K3CuAg2P2 (C2/m) (temperature: 300) was studied in Boltzmann equation in PET-MAD, on a structure that the potential relaxed and DFT didn't, where its direction-averaged lattice thermal conductivity at 300 K from the phonon BTE with a machine-learning interatomic potential equals 0.85 W/mK, its lattice thermal conductivity along the most conductive direction at 300 K from the Boltzmann transport equation with a machine-learned potential equals 0.87 W/mK, its κ_L along the lowest-κ direction at 300 K (MLIP, BTE) equals 0.81 W/mK, its max-to-min anisotropy ratio of the phonon thermal conductivity at 300 K from BTE calculations with a machine-learned force field equals 1.08, its isotropic average of κ_l at 300 K in the absence of isotopic disorder (MLFF-based Boltzmann transport calculation) equals 0.85 W/mK and its phonon ⟨Γ/ω⟩ at 300 K (MLIP, BTE) equals 4.3 %. Within Boltzmann equation in PET-OMAD (on a structure that the potential relaxed and DFT didn't), PtSiS (Pca21) (temperature: 300) is found to have a direction-averaged lattice thermal conductivity at 300 K from the phonon BTE with a machine-learning interatomic potential of 40.00 W/mK, a lattice thermal conductivity along the most conductive direction at 300 K from the Boltzmann transport equation with a machine-learned potential of 44.10 W/mK, a κ_L along the lowest-κ direction at 300 K (MLIP, BTE) of 34.2 W/mK, a max-to-min anisotropy ratio of the phonon thermal conductivity at 300 K from BTE calculations with a machine-learned force field of 1.29, an isotropic average of κ_l at 300 K in the absence of isotopic disorder (MLFF-based Boltzmann transport calculation) of 41.10 W/mK and a phonon ⟨Γ/ω⟩ at 300 K (MLIP, BTE) of 0.2 %. TaOI2 (C2/m) (temperature: 300) was studied in Boltzmann equation in PET-MAD, on a structure that the potential relaxed and DFT didn't, where its direction-averaged lattice thermal conductivity at 300 K from the phonon BTE with a machine-learning interatomic potential equals 10.39 W/mK, its isotropic average of κ_l at 300 K in the absence of isotopic disorder (MLFF-based Boltzmann transport calculation) equals 10.39 W/mK, its phonon ⟨Γ/ω⟩ at 300 K (MLIP, BTE) equals 1.4 %, its wave-like tunneling fraction of κ_L at 300 K from the Boltzmann transport equation with a machine learning potential equals 1 %, its 4ph share of the total scattering rate of heat-carrying phonons at 300 K (phonon BTE with an ML potential) equals 10 % and its phonon mean free path at 50% cumulative lattice thermal conductivity at 300 K (BTE, machine-learning potential) equals 32.2 nm. Ba2CuPO (P63/mmc) (temperature: 300) was studied in Boltzmann equation in PET-MAD, on a structure that the potential relaxed and DFT didn't, where its direction-averaged lattice thermal conductivity at 300 K from the phonon BTE with a machine-learning interatomic potential equals 1.99 W/mK, its lattice thermal conductivity along the most conductive direction at 300 K from the Boltzmann transport equation with a machine-learned potential equals 2.07 W/mK, its κ_L along the lowest-κ direction at 300 K (MLIP, BTE) equals 1.84 W/mK, its max-to-min anisotropy ratio of the phonon thermal conductivity at 300 K from BTE calculations with a machine-learned force field equals 1.13, its isotropic average of κ_l at 300 K in the absence of isotopic disorder (MLFF-based Boltzmann transport calculation) equals 2.00 W/mK and its phonon ⟨Γ/ω⟩ at 300 K (MLIP, BTE) equals 4.8 %. Cs2GeO2Te (Cmc21) (temperature: 300) was studied in Boltzmann equation in PET-MAD, on a structure that the potential relaxed and DFT didn't, where its direction-averaged lattice thermal conductivity at 300 K from the phonon BTE with a machine-learning interatomic potential equals 0.52 W/mK, its lattice thermal conductivity along the most conductive direction at 300 K from the Boltzmann transport equation with a machine-learned potential equals 0.65 W/mK, its κ_L along the lowest-κ direction at 300 K (MLIP, BTE) equals 0.44 W/mK, its max-to-min anisotropy ratio of the phonon thermal conductivity at 300 K from BTE calculations with a machine-learned force field equals 1.49, its isotropic average of κ_l at 300 K in the absence of isotopic disorder (MLFF-based Boltzmann transport calculation) equals 0.53 W/mK and its phonon ⟨Γ/ω⟩ at 300 K (MLIP, BTE) equals 5.6 %. Cu3NbS4 (I-42m) (temperature: 300) was studied in Boltzmann equation in PET-OMAD (on a structure that the potential relaxed and DFT didn't), where its direction-averaged lattice thermal conductivity at 300 K from the phonon BTE with a machine-learning interatomic potential equals 2.15 W/mK. As measured, Cu3NbS4 (P-43m) has a thermal conductivity of 2.71 W/(m K) (polycrystal, 323 K, laser flash). K3Sr2As3 (I-42m) (temperature: 300) was studied in Boltzmann equation in PET-MAD, on a structure that the potential relaxed and DFT didn't, where its direction-averaged lattice thermal conductivity at 300 K from the phonon BTE with a machine-learning interatomic potential equals 0.69 W/mK, its lattice thermal conductivity along the most conductive direction at 300 K from the Boltzmann transport equation with a machine-learned potential equals 0.81 W/mK, its κ_L along the lowest-κ direction at 300 K (MLIP, BTE) equals 0.45 W/mK, its max-to-min anisotropy ratio of the phonon thermal conductivity at 300 K from BTE calculations with a machine-learned force field equals 1.82, its isotropic average of κ_l at 300 K in the absence of isotopic disorder (MLFF-based Boltzmann transport calculation) equals 0.69 W/mK and its phonon ⟨Γ/ω⟩ at 300 K (MLIP, BTE) equals 3.5 %. LiSr2CuN2 (Pmmm) (temperature: 300) was studied in Boltzmann equation in PET-MAD, on a structure that the potential relaxed and DFT didn't, where its direction-averaged lattice thermal conductivity at 300 K from the phonon BTE with a machine-learning interatomic potential equals 12.88 W/mK, its lattice thermal conductivity along the most conductive direction at 300 K from the Boltzmann transport equation with a machine-learned potential equals 23.22 W/mK, its κ_L along the lowest-κ direction at 300 K (MLIP, BTE) equals 5.74 W/mK, its max-to-min anisotropy ratio of the phonon thermal conductivity at 300 K from BTE calculations with a machine-learned force field equals 4.04, its isotropic average of κ_l at 300 K in the absence of isotopic disorder (MLFF-based Boltzmann transport calculation) equals 13.13 W/mK and its phonon ⟨Γ/ω⟩ at 300 K (MLIP, BTE) equals 1.7 %. Within Boltzmann equation in PET-MAD, on a structure that the potential relaxed and DFT didn't, RbLa2PaO6 (P-3m1) (temperature: 300) is found to have a direction-averaged lattice thermal conductivity at 300 K from the phonon BTE with a machine-learning interatomic potential of 3.35 W/mK, a lattice thermal conductivity along the most conductive direction at 300 K from the Boltzmann transport equation with a machine-learned potential of 4.45 W/mK, a κ_L along the lowest-κ direction at 300 K (MLIP, BTE) of 1.14 W/mK, a max-to-min anisotropy ratio of the phonon thermal conductivity at 300 K from BTE calculations with a machine-learned force field of 3.91, an isotropic average of κ_l at 300 K in the absence of isotopic disorder (MLFF-based Boltzmann transport calculation) of 3.36 W/mK and a phonon ⟨Γ/ω⟩ at 300 K (MLIP, BTE) of 3.3 %. NaIrS2 (R-3m) (temperature: 300) was studied in Boltzmann equation in PET-MAD, on a structure that the potential relaxed and DFT didn't, where its direction-averaged lattice thermal conductivity at 300 K from the phonon BTE with a machine-learning interatomic potential equals 13.14 W/mK, its lattice thermal conductivity along the most conductive direction at 300 K from the Boltzmann transport equation with a machine-learned potential equals 18.14 W/mK, its κ_L along the lowest-κ direction at 300 K (MLIP, BTE) equals 3.14 W/mK, its max-to-min anisotropy ratio of the phonon thermal conductivity at 300 K from BTE calculations with a machine-learned force field equals 5.78, its isotropic average of κ_l at 300 K in the absence of isotopic disorder (MLFF-based Boltzmann transport calculation) equals 13.22 W/mK and its phonon ⟨Γ/ω⟩ at 300 K (MLIP, BTE) equals 1.6 %. Within Boltzmann equation in PET-MAD (on a structure that the potential relaxed and DFT didn't), ZrO2 (Pbcn) (temperature: 300) is found to have a direction-averaged lattice thermal conductivity at 300 K from the phonon BTE with a machine-learning interatomic potential of 7.30 W/mK, a lattice thermal conductivity along the most conductive direction at 300 K from the Boltzmann transport equation with a machine-learned potential of 8.70 W/mK, a κ_L along the lowest-κ direction at 300 K (MLIP, BTE) of 5.50 W/mK, a max-to-min anisotropy ratio of the phonon thermal conductivity at 300 K from BTE calculations with a machine-learned force field of 1.59, an isotropic average of κ_l at 300 K in the absence of isotopic disorder (MLFF-based Boltzmann transport calculation) of 7.40 W/mK and a phonon ⟨Γ/ω⟩ at 300 K (MLIP, BTE) of 2.0 %. In experiments on ZrO2 (phase not stated), the thermal conductivity is 2 W/(m K) (273 to 1473 K). Within Boltzmann equation in PET-MAD, on a structure that the potential relaxed and DFT didn't, BaCa3Bi2Te (P212121) (temperature: 300) is found to have a direction-averaged lattice thermal conductivity at 300 K from the phonon BTE with a machine-learning interatomic potential of 0.65 W/mK, a lattice thermal conductivity along the most conductive direction at 300 K from the Boltzmann transport equation with a machine-learned potential of 0.73 W/mK, a κ_L along the lowest-κ direction at 300 K (MLIP, BTE) of 0.59 W/mK, a max-to-min anisotropy ratio of the phonon thermal conductivity at 300 K from BTE calculations with a machine-learned force field of 1.24, an isotropic average of κ_l at 300 K in the absence of isotopic disorder (MLFF-based Boltzmann transport calculation) of 0.65 W/mK and a phonon ⟨Γ/ω⟩ at 300 K (MLIP, BTE) of 3.1 %. Within Boltzmann equation in PET-MAD, on a structure that the potential relaxed and DFT didn't, TiGe2O6 (P42/mnm) (temperature: 300, grain: 20) is found to have a direction-averaged lattice thermal conductivity at 300 K from the phonon BTE with a machine-learning interatomic potential of 19.63 W/mK, a lattice thermal conductivity along the most conductive direction at 300 K from the Boltzmann transport equation with a machine-learned potential of 23.73 W/mK, a κ_L along the lowest-κ direction at 300 K (MLIP, BTE) of 17.58 W/mK, a max-to-min anisotropy ratio of the phonon thermal conductivity at 300 K from BTE calculations with a machine-learned force field of 1.35, an isotropic average of κ_l at 300 K in the absence of isotopic disorder (MLFF-based Boltzmann transport calculation) of 20.05 W/mK and a phonon ⟨Γ/ω⟩ at 300 K (MLIP, BTE) of 1.5 %. Within Boltzmann equation in PET-OMAD, on a structure that the potential relaxed and DFT didn't, Ba2OsN4 (C2/m) (temperature: 300) is found to have a direction-averaged lattice thermal conductivity at 300 K from the phonon BTE with a machine-learning interatomic potential of 1.90 W/mK, a lattice thermal conductivity along the most conductive direction at 300 K from the Boltzmann transport equation with a machine-learned potential of 2.15 W/mK, a κ_L along the lowest-κ direction at 300 K (MLIP, BTE) of 1.49 W/mK, a max-to-min anisotropy ratio of the phonon thermal conductivity at 300 K from BTE calculations with a machine-learned force field of 1.44, an isotropic average of κ_l at 300 K in the absence of isotopic disorder (MLFF-based Boltzmann transport calculation) of 1.90 W/mK and a phonon ⟨Γ/ω⟩ at 300 K (MLIP, BTE) of 2.5 %. Nd3NbO7 (Cmc21) (temperature: 300) was studied in Boltzmann equation in PET-OMat, on a structure that the potential relaxed and DFT didn't, where its direction-averaged lattice thermal conductivity at 300 K from the phonon BTE with a machine-learning interatomic potential equals 2.22 W/mK, its lattice thermal conductivity along the most conductive direction at 300 K from the Boltzmann transport equation with a machine-learned potential equals 2.98 W/mK, its κ_L along the lowest-κ direction at 300 K (MLIP, BTE) equals 1.77 W/mK, its max-to-min anisotropy ratio of the phonon thermal conductivity at 300 K from BTE calculations with a machine-learned force field equals 1.68, its isotropic average of κ_l at 300 K in the absence of isotopic disorder (MLFF-based Boltzmann transport calculation) equals 2.23 W/mK and its phonon ⟨Γ/ω⟩ at 300 K (MLIP, BTE) equals 3.9 %. PdSe2 (P21/c) (temperature: 300) was studied in Boltzmann equation in PET-MAD, on a structure that the potential relaxed and DFT didn't, where its direction-averaged lattice thermal conductivity at 300 K from the phonon BTE with a machine-learning interatomic potential equals 10.94 W/mK, its lattice thermal conductivity along the most conductive direction at 300 K from the Boltzmann transport equation with a machine-learned potential equals 19.29 W/mK, its κ_L along the lowest-κ direction at 300 K (MLIP, BTE) equals 1.09 W/mK, its max-to-min anisotropy ratio of the phonon thermal conductivity at 300 K from BTE calculations with a machine-learned force field equals 17.62, its isotropic average of κ_l at 300 K in the absence of isotopic disorder (MLFF-based Boltzmann transport calculation) equals 11.38 W/mK and its phonon ⟨Γ/ω⟩ at 300 K (MLIP, BTE) equals 0.8 %. As measured, PdSe2 (Pbca) has a thermal conductivity of 9.4 W/(m K) (nanostructure, 9.6 nm, in the basal plane, 295 K, suspended thermal bridge). CsPdTlAs2 (Cmcm) (temperature: 300) was studied in Boltzmann equation in PET-OMAD, on a structure that the potential relaxed and DFT didn't, where its direction-averaged lattice thermal conductivity at 300 K from the phonon BTE with a machine-learning interatomic potential equals 0.42 W/mK, its lattice thermal conductivity along the most conductive direction at 300 K from the Boltzmann transport equation with a machine-learned potential equals 0.51 W/mK, its κ_L along the lowest-κ direction at 300 K (MLIP, BTE) equals 0.36 W/mK, its max-to-min anisotropy ratio of the phonon thermal conductivity at 300 K from BTE calculations with a machine-learned force field equals 1.42, its isotropic average of κ_l at 300 K in the absence of isotopic disorder (MLFF-based Boltzmann transport calculation) equals 0.42 W/mK and its phonon ⟨Γ/ω⟩ at 300 K (MLIP, BTE) equals 6.0 %. Dy4Ge3S12 (R3c) (temperature: 300) was studied in Boltzmann equation in PET-OMat, on a structure that the potential relaxed and DFT didn't, where its direction-averaged lattice thermal conductivity at 300 K from the phonon BTE with a machine-learning interatomic potential equals 0.41 W/mK, its lattice thermal conductivity along the most conductive direction at 300 K from the Boltzmann transport equation with a machine-learned potential equals 0.56 W/mK, its κ_L along the lowest-κ direction at 300 K (MLIP, BTE) equals 0.33 W/mK, its max-to-min anisotropy ratio of the phonon thermal conductivity at 300 K from BTE calculations with a machine-learned force field equals 1.70, its isotropic average of κ_l at 300 K in the absence of isotopic disorder (MLFF-based Boltzmann transport calculation) equals 0.41 W/mK and its phonon ⟨Γ/ω⟩ at 300 K (MLIP, BTE) equals 4.8 %. double perovskite Ba2MgWO6 (Fm-3m) (temperature: 300) was studied in Boltzmann equation in PET-MAD, on a structure that the potential relaxed and DFT didn't, where its direction-averaged lattice thermal conductivity at 300 K from the phonon BTE with a machine-learning interatomic potential equals 8.42 W/mK, its lattice thermal conductivity along the most conductive direction at 300 K from the Boltzmann transport equation with a machine-learned potential equals 8.42 W/mK, its κ_L along the lowest-κ direction at 300 K (MLIP, BTE) equals 8.42 W/mK, its max-to-min anisotropy ratio of the phonon thermal conductivity at 300 K from BTE calculations with a machine-learned force field equals 1.00, its isotropic average of κ_l at 300 K in the absence of isotopic disorder (MLFF-based Boltzmann transport calculation) equals 8.53 W/mK and its phonon ⟨Γ/ω⟩ at 300 K (MLIP, BTE) equals 1.4 %. Ba2ZnMoO6 (Fm-3m) (temperature: 300) was studied in Boltzmann equation in PET-MAD, on a structure that the potential relaxed and DFT didn't, where its direction-averaged lattice thermal conductivity at 300 K from the phonon BTE with a machine-learning interatomic potential equals 4.40 W/mK, its lattice thermal conductivity along the most conductive direction at 300 K from the Boltzmann transport equation with a machine-learned potential equals 4.40 W/mK, its κ_L along the lowest-κ direction at 300 K (MLIP, BTE) equals 4.40 W/mK, its max-to-min anisotropy ratio of the phonon thermal conductivity at 300 K from BTE calculations with a machine-learned force field equals 1.00, its isotropic average of κ_l at 300 K in the absence of isotopic disorder (MLFF-based Boltzmann transport calculation) equals 4.52 W/mK and its phonon ⟨Γ/ω⟩ at 300 K (MLIP, BTE) equals 2.6 %. witherite (BaCO3) (temperature: 300) was studied in Boltzmann equation in PET-MAD, on a structure that the potential relaxed and DFT didn't, where its direction-averaged lattice thermal conductivity at 300 K from the phonon BTE with a machine-learning interatomic potential equals 2.12 W/mK, its lattice thermal conductivity along the most conductive direction at 300 K from the Boltzmann transport equation with a machine-learned potential equals 2.25 W/mK, its κ_L along the lowest-κ direction at 300 K (MLIP, BTE) equals 1.99 W/mK, its max-to-min anisotropy ratio of the phonon thermal conductivity at 300 K from BTE calculations with a machine-learned force field equals 1.13, its isotropic average of κ_l at 300 K in the absence of isotopic disorder (MLFF-based Boltzmann transport calculation) equals 2.13 W/mK and its phonon ⟨Γ/ω⟩ at 300 K (MLIP, BTE) equals 5.3 %. Measurements on BaCO3 (Pnma) find a thermal conductivity of 2.3 W/(m K) (polycrystal, 99% dense, 308 K, steady state). La2CeO4F2 (I4/mmm) (temperature: 300) was studied in Boltzmann equation in PET-OMat (on a structure that the potential relaxed and DFT didn't), where its direction-averaged lattice thermal conductivity at 300 K from the phonon BTE with a machine-learning interatomic potential equals 3.90 W/mK, its lattice thermal conductivity along the most conductive direction at 300 K from the Boltzmann transport equation with a machine-learned potential equals 4.70 W/mK, its κ_L along the lowest-κ direction at 300 K (MLIP, BTE) equals 2.30 W/mK, its max-to-min anisotropy ratio of the phonon thermal conductivity at 300 K from BTE calculations with a machine-learned force field equals 2.06, its isotropic average of κ_l at 300 K in the absence of isotopic disorder (MLFF-based Boltzmann transport calculation) equals 3.90 W/mK and its phonon ⟨Γ/ω⟩ at 300 K (MLIP, BTE) equals 5.0 %. Na2CdSnO4 (P2/m) (temperature: 300) was studied in Boltzmann equation in PET-MAD (on a structure that the potential relaxed and DFT didn't), where its direction-averaged lattice thermal conductivity at 300 K from the phonon BTE with a machine-learning interatomic potential equals 4.80 W/mK, its lattice thermal conductivity along the most conductive direction at 300 K from the Boltzmann transport equation with a machine-learned potential equals 6.70 W/mK, its κ_L along the lowest-κ direction at 300 K (MLIP, BTE) equals 2.60 W/mK, its max-to-min anisotropy ratio of the phonon thermal conductivity at 300 K from BTE calculations with a machine-learned force field equals 2.55, its isotropic average of κ_l at 300 K in the absence of isotopic disorder (MLFF-based Boltzmann transport calculation) equals 4.80 W/mK and its phonon ⟨Γ/ω⟩ at 300 K (MLIP, BTE) equals 3.3 %. La2NI2Br (Ibam) (temperature: 300) was studied in Boltzmann equation in PET-MAD, on a structure that the potential relaxed and DFT didn't, where its direction-averaged lattice thermal conductivity at 300 K from the phonon BTE with a machine-learning interatomic potential equals 0.87 W/mK, its lattice thermal conductivity along the most conductive direction at 300 K from the Boltzmann transport equation with a machine-learned potential equals 1.60 W/mK, its κ_L along the lowest-κ direction at 300 K (MLIP, BTE) equals 0.37 W/mK, its max-to-min anisotropy ratio of the phonon thermal conductivity at 300 K from BTE calculations with a machine-learned force field equals 4.26, its isotropic average of κ_l at 300 K in the absence of isotopic disorder (MLFF-based Boltzmann transport calculation) equals 0.88 W/mK and its phonon ⟨Γ/ω⟩ at 300 K (MLIP, BTE) equals 4.6 %. Ca3LaBi3 (R3c) (temperature: 300) was studied in Boltzmann equation in PET-MAD, on a structure that the potential relaxed and DFT didn't, where its direction-averaged lattice thermal conductivity at 300 K from the phonon BTE with a machine-learning interatomic potential equals 1.26 W/mK, its lattice thermal conductivity along the most conductive direction at 300 K from the Boltzmann transport equation with a machine-learned potential equals 1.53 W/mK, its κ_L along the lowest-κ direction at 300 K (MLIP, BTE) equals 1.13 W/mK, its max-to-min anisotropy ratio of the phonon thermal conductivity at 300 K from BTE calculations with a machine-learned force field equals 1.36, its isotropic average of κ_l at 300 K in the absence of isotopic disorder (MLFF-based Boltzmann transport calculation) equals 1.26 W/mK and its phonon ⟨Γ/ω⟩ at 300 K (MLIP, BTE) equals 2.3 %. LuTaN2 (R3m) (temperature: 300) was studied in Boltzmann equation in PET-MAD, on a structure that the potential relaxed and DFT didn't, where its direction-averaged lattice thermal conductivity at 300 K from the phonon BTE with a machine-learning interatomic potential equals 72.73 W/mK, its lattice thermal conductivity along the most conductive direction at 300 K from the Boltzmann transport equation with a machine-learned potential equals 86.78 W/mK, its κ_L along the lowest-κ direction at 300 K (MLIP, BTE) equals 44.64 W/mK, its max-to-min anisotropy ratio of the phonon thermal conductivity at 300 K from BTE calculations with a machine-learned force field equals 1.94, its isotropic average of κ_l at 300 K in the absence of isotopic disorder (MLFF-based Boltzmann transport calculation) equals 72.82 W/mK and its phonon ⟨Γ/ω⟩ at 300 K (MLIP, BTE) equals 0.3 %. Within Boltzmann equation in PET-OMat, on a structure that the potential relaxed and DFT didn't, SrCeO3 (Pnma) (temperature: 300) is found to have a direction-averaged lattice thermal conductivity at 300 K from the phonon BTE with a machine-learning interatomic potential of 2.06 W/mK, a lattice thermal conductivity along the most conductive direction at 300 K from the Boltzmann transport equation with a machine-learned potential of 2.32 W/mK, a κ_L along the lowest-κ direction at 300 K (MLIP, BTE) of 1.74 W/mK, a max-to-min anisotropy ratio of the phonon thermal conductivity at 300 K from BTE calculations with a machine-learned force field of 1.33, an isotropic average of κ_l at 300 K in the absence of isotopic disorder (MLFF-based Boltzmann transport calculation) of 2.06 W/mK and a phonon ⟨Γ/ω⟩ at 300 K (MLIP, BTE) of 5.4 %. Within Boltzmann equation in PET-MAD, on a structure that the potential relaxed and DFT didn't, Rb3YCl6 (R-3) (temperature: 300) is found to have a direction-averaged lattice thermal conductivity at 300 K from the phonon BTE with a machine-learning interatomic potential of 0.48 W/mK, a lattice thermal conductivity along the most conductive direction at 300 K from the Boltzmann transport equation with a machine-learned potential of 0.51 W/mK, a κ_L along the lowest-κ direction at 300 K (MLIP, BTE) of 0.43 W/mK, a max-to-min anisotropy ratio of the phonon thermal conductivity at 300 K from BTE calculations with a machine-learned force field of 1.21, an isotropic average of κ_l at 300 K in the absence of isotopic disorder (MLFF-based Boltzmann transport calculation) of 0.49 W/mK and a phonon ⟨Γ/ω⟩ at 300 K (MLIP, BTE) of 7.2 %. Within Boltzmann equation in PET-MAD, on a structure that the potential relaxed and DFT didn't, Li3VO4 (P-43m) (temperature: 300) is found to have a direction-averaged lattice thermal conductivity at 300 K from the phonon BTE with a machine-learning interatomic potential of 21.72 W/mK, a lattice thermal conductivity along the most conductive direction at 300 K from the Boltzmann transport equation with a machine-learned potential of 21.72 W/mK, a κ_L along the lowest-κ direction at 300 K (MLIP, BTE) of 21.72 W/mK, a max-to-min anisotropy ratio of the phonon thermal conductivity at 300 K from BTE calculations with a machine-learned force field of 1.00, an isotropic average of κ_l at 300 K in the absence of isotopic disorder (MLFF-based Boltzmann transport calculation) of 22.02 W/mK and a phonon ⟨Γ/ω⟩ at 300 K (MLIP, BTE) of 1.1 %. Within Boltzmann equation in PET-MAD, on a structure that the potential relaxed and DFT didn't, TlInAs6P8 (Pnma) (temperature: 300) is found to have a direction-averaged lattice thermal conductivity at 300 K from the phonon BTE with a machine-learning interatomic potential of 1.32 W/mK, a lattice thermal conductivity along the most conductive direction at 300 K from the Boltzmann transport equation with a machine-learned potential of 2.83 W/mK, a κ_L along the lowest-κ direction at 300 K (MLIP, BTE) of 0.55 W/mK, a max-to-min anisotropy ratio of the phonon thermal conductivity at 300 K from BTE calculations with a machine-learned force field of 5.11, an isotropic average of κ_l at 300 K in the absence of isotopic disorder (MLFF-based Boltzmann transport calculation) of 1.32 W/mK and a phonon ⟨Γ/ω⟩ at 300 K (MLIP, BTE) of 1.3 %. Within Boltzmann equation in PET-MAD, on a structure that the potential relaxed and DFT didn't, KCuO2 (Cmcm) (temperature: 300) is found to have a direction-averaged lattice thermal conductivity at 300 K from the phonon BTE with a machine-learning interatomic potential of 3.97 W/mK, a lattice thermal conductivity along the most conductive direction at 300 K from the Boltzmann transport equation with a machine-learned potential of 9.20 W/mK, a κ_L along the lowest-κ direction at 300 K (MLIP, BTE) of 1.04 W/mK, a max-to-min anisotropy ratio of the phonon thermal conductivity at 300 K from BTE calculations with a machine-learned force field of 8.87, an isotropic average of κ_l at 300 K in the absence of isotopic disorder (MLFF-based Boltzmann transport calculation) of 4.03 W/mK and a phonon ⟨Γ/ω⟩ at 300 K (MLIP, BTE) of 4.7 %. Within Boltzmann equation in PET-OMat, on a structure that the potential relaxed and DFT didn't, La2Th2O7 (P-4m2) (temperature: 300) is found to have a direction-averaged lattice thermal conductivity at 300 K from the phonon BTE with a machine-learning interatomic potential of 4.03 W/mK, a lattice thermal conductivity along the most conductive direction at 300 K from the Boltzmann transport equation with a machine-learned potential of 5.20 W/mK, a κ_L along the lowest-κ direction at 300 K (MLIP, BTE) of 1.70 W/mK, a max-to-min anisotropy ratio of the phonon thermal conductivity at 300 K from BTE calculations with a machine-learned force field of 3.06, an isotropic average of κ_l at 300 K in the absence of isotopic disorder (MLFF-based Boltzmann transport calculation) of 4.03 W/mK and a phonon ⟨Γ/ω⟩ at 300 K (MLIP, BTE) of 3.8 %.